Compound	Space group	Case	Method	Remark	Calculated band gap [eV]	measured
2H-SSeW	P63mc, No. 186	two-dimensional structure, 1 monolayer	revTPSS	-	1.81	SSeW (P3m1): optical gap = 1.9 eV (film, 1 layer, 0 K, photoluminescence)
MnReSb8	P1, No. 1	-	DFT (r2SCAN)	-	0.00	-
Mo5Nb	Cmmm, No. 65	(010)-oriented surface, 20.0-Å-thick slab	DFT (LDA)	-	0.00	-
boron nitride	P-6m2, No. 187	-	hybrid DFT (HSE06)	-	5.62	optical gap = 6.04 eV (deep-UV cryogenic micro-photoluminescence of the exciton)
AsIn3NP	Cm, No. 8	(010)-oriented surface, 8.1-Å-thick slab	HSE06+D3(BJ)	-	1.57	-
AsGa3PSb	P3m1, No. 156	(11-20)-oriented surface, 4.1-Å-thick slab	DFT-PBE	-	1.40	-
germanium carbide	P63/mmc, No. 194	two-dimensional structure, 4-layer slab	HSE06@PBE	-	1.28	-
hexagonal gallium(III) phosphide	-	(11-20)-oriented surface, 7.8-Å-thick slab	GLLB-SC	-	2.95	GaP (P63mc): band gap = 2.19 eV (nanostructure, film, 10 K, photoluminescence excitation)
Hf2SnS6	-	sheet	DFT-PBEsol	-	1.02	-
PdNiGe	Pmn21	(100) surface, 7.8 Å film	DFT-PBEsol	-	0.00	-
H4Na2Pd	I4/mmm, No. 139	-	HSEsol	-	3.37	-
zirconium(IV) chloride	P2/c, No. 13	-	optB88-vdW	-	3.37	-
CuPt	P-6m2, No. 187	(11-20)-oriented surface, 5.5-Å-thick slab	DFT-PBE	-	0.00	-
CdTeMoO6	P-421m	sheet, 2 layers	HSE06@PBE	-	4.57	bulk CdTeMoO6 (tetragonal, P-421m): band gap = 3.59 eV
delta-Al3Pd2	-	(0001)-oriented surface, 15.7-Å-thick slab	DFT-PBE	-	0.00	-
AsGa3O12P2	C2, No. 5	-	hybrid DFT (HSE06)	-	5.93	-
WTeSe	P63mc	-	optB86b-vdW	-	0.80	-
ordered Ge0.4Si0.6	C2/m, No. 12	-	hybrid DFT (HSE06)	-	0.99	-
InSbSeTe2	R3m, No. 160	-	rev-vdW-DF2	doubtful: the gap is so narrow that the bands may be crossed or inverted	0.04	-
hexagonal chromium disilicide	-	-	optB86b-vdW	-	0.36	band gap = 0.35 eV (C40, single crystal)
rutile germanium oxide	-	(100)-oriented surface, 11.1-Å-thick slab	DFT-PBE	-	1.93	bulk GeO2 (rutile, P42/mnm): band gap = 4.68 eV (10 K, optical absorption)
Ru3Ta	Pm-3m, No. 221	-	DFT-PBEsol	-	0.00	-
CGeSi2	P3m1, No. 156	(11-20)-oriented surface, 6.8-Å-thick slab	DFT-PBEsol	doubtful: the gap is so narrow that the bands may be crossed or inverted	0.09	-
Ga3AlAs4	Cm	-	DFT (LDA)	-	0.65	Ga0.75Al0.25As (alloy, F-43m): band gap = 1.81 eV (film, 300 K, direct, reflectivity)
ScGaO3	R32	-	DFT-PBE	-	3.98	-
ordered Sc0.5In0.5N	R-3m, No. 166	(11-20)-oriented surface, 9.9-Å-thick slab	hybrid DFT (HSE06)	-	1.30	-
InAlSb2	R3m	-	revTPSS	-	0.41	-
magnesium germanium nitride	P3m1, No. 156	(11-20)-oriented surface, 11.2-Å-thick slab	hybrid DFT (HSE06)	-	1.86	MgGeN2 (Pna21): band gap = 4.28 eV (film, optical transmittance)
ordered Si0.5Sn0.25Ge0.25	Cm, No. 8	-	DFT-PBEsol	-	0.16	-
HfZrSe4	C2/m	sheet, 2 layers	DFT (LDA)	-	0.21	-
ordered In0.8Ga0.2Sb0.4As0.6	Cm, No. 8	-	SCAN	-	0.00	-
Sc3InN4	Cmmm	-	GW (G0W0 from PBE)	-	1.72	-